When unstrained Ir (Fm-3m) is measured, the band gap is 0 eV (a metal, no gap). With vdW-DF2, we obtain for fcc Ir [Fm-3m] (+0.8% biaxial strain in the (111) plane) a theoretical E_g of 0.00 eV.
Calculations on Hf₃Si [No. 221] (in the unit cell of Ti₃Si) with MS-B86bl yield a theoretical E_g of 0.00 eV.
Calculations on Ba₄SeS₂Te [No. 47] (uniaxially strained by +1.5% along [001], zero transverse strain) with DFT-LDA yield a theoretical E_g of 1.67 eV.
Calculations on TaZnGaAl [I-4m2] with HISS yield a theoretical E_g of 0.00 eV.
When SnCa2O4 (Pbam) is measured, the band gap is 5.05 eV. Calculations on SnCa₂O₄ [No. 139] with HSE06 hybrid DFT yield a theoretical E_g of 4.60 eV.
Calculations on Cr₆S [No. 162] with HSE06 hybrid DFT yield a theoretical E_g of 0.00 eV.
With r²SCAN0, we obtain for BeNaP [No. 187] a theoretical E_g of 2.17 eV.
Calculations on La2CuAuZn4SnGe [Amm2] with HISS yield a theoretical E_g of 0.00 eV.
With HSE06 hybrid DFT, we obtain for In₄BAs₂PSb₂ [No. 8] (ε_biax = -2.4% in the (001) plane, all other strains zero) a theoretical E_g of 0.57 eV.
Calculations on PtPd₂V [No. 123] with DFT-LDA yield a theoretical E_g of 0.00 eV.
Experimentally, unstrained BP (zinc blende, F-43m) has a band gap of 2.02 eV (single crystal, 298 K, indirect, photo-emf at Au contact). With DFT (PBEsol), we obtain for zinc-blende BP (-3.6% [001] uniaxial strain) a theoretical E_g of 0.43 eV.
With HSE06 hybrid DFT, we obtain for SnAu₄ [No. 121] a theoretical E_g of 0.00 eV.